{"compound": "IrCu", "space_group": "P-6m2", "system": "(11-20) surface, 5.3 Å film", "method": "GGA-PBE", "work function [eV]": 5.0}
{"compound": "TiSi2-type titanium digermanide(010) slab", "system": "6.4 Å thick", "method": "DFT-LDA", "work function [eV]": 4.8}
{"compound": "Fe2Co", "space_group": "Fmmm", "system": "(100) surface, 5.6 Å film", "method": "GGA-PBEsol", "work function [eV]": 4.2}
{"compound": "CaBi2(001) slab", "space_group": "No. 63", "system": "11.3 Å thick", "method": "r²SCAN+D3(BJ)", "work function [eV]": 3.9}
{"compound": "ordered NiGe0.5Si0.5(110) slab", "space_group": "No. 25", "system": "6.8 Å thick", "method": "GGA-PBEsol", "work function [eV]": 4.8}
{"compound": "gold(110) slab", "system": "5.7 Å thick", "method": "r²SCAN", "work function [eV]": 5.0, "expt.": "work function = 5.2 eV (fcc, single crystal, (110) face)"}
{"compound": "L10 iron platinum(101) slab", "space_group": "No. 123", "system": "8.7 Å thick", "method": "GGA-PBE", "work function [eV]": 5.0}
{"compound": "4H-niobium diselenide", "space_group": "No. 187", "system": "freestanding sheet, thickness of 4 layers", "method": "DFT-LDA", "remark": "doubtful: the result may have an error that comes from the set-up or the analysis", "work function [eV]": 5.7, "expt.": "NbSe2 (P63/mmc): work function = 5.9 eV"}
{"compound": "PbSiC2(11-20) slab", "space_group": "No. 160", "system": "5.1 Å thick", "method": "GGA-PBEsol", "work function [eV]": 4.8}
{"compound": "ordered Sn0.5Ge0.5Sb2Te4", "space_group": "No. 8", "system": "freestanding sheet, thickness of 2 layers", "method": "PBE+D3", "remark": "doubtful", "work function [eV]": 4.9}
{"compound": "NbMoS4", "space_group": "No. 8", "system": "freestanding sheet, thickness of 2 layers", "method": "PBE+D3(BJ)", "work function [eV]": 6.0}
{"compound": "W2MoN3(11-20) slab", "space_group": "No. 187", "system": "5.7 Å thick", "method": "GGA-PBE", "work function [eV]": 4.2}
{"compound": "TiSiGe(100) slab", "space_group": "No. 12", "system": "6.9 Å thick", "method": "r²SCAN", "work function [eV]": 4.2}
{"compound": "Co2NiSi6(001) slab", "space_group": "No. 71", "system": "11.2 Å thick", "method": "DFT-LDA", "work function [eV]": 5.2}
{"compound": "W2MoGe2Si4", "space_group": "C2/m", "system": "(010) surface, 9.1 Å film", "method": "GGA-PBEsol", "work function [eV]": 4.4}
{"compound": "Ta2CSe(010) slab", "space_group": "No. 44", "system": "4.8 Å thick", "method": "GGA-PBEsol", "work function [eV]": 4.6}